Computed values

| formula | space group | system | method | volume [Å³/atom] | observed |
|---|---|---|---|---|---|
| Cu3AgI4 | P-43m | - | DFT (PBEsol) | 27.9 | - |
| rock salt CsCl | - | - | DFT (r2SCAN) | 42.9 | volume 43.24 Å³/atom (diffraction) |
| HfWN | P3m1 | - | DFT (PBEsol) | 13.4 | - |
| rock-salt NaBr | Fm-3m | at 2 GPa | PBE+D4 | 24.4 | NaBr (Fm-3m) at ambient pressure: volume 26.65 Å³/atom (305 K, diffraction) |
| SrMg2Sb2 | P-3m1 | - | PET-OMAD-S (machine-learned potential) | 29.5 | volume 29.96 Å³/atom (diffraction) |
| A15 Ta3Sn | - | - | MS2 | 18.2 | volume 18.36 Å³/atom (diffraction) |
| TaW3 | Cmmm | - | DFT (PBEsol) | 16.1 | - |
| B2 MgY | Pm-3m | uniaxial strain ε = +0.8% along [110] | CHGNet 0.3.0 (machine-learned potential) | 27.5 | unstrained MgY (Pm-3m): volume 27.20 Å³/atom (diffraction) |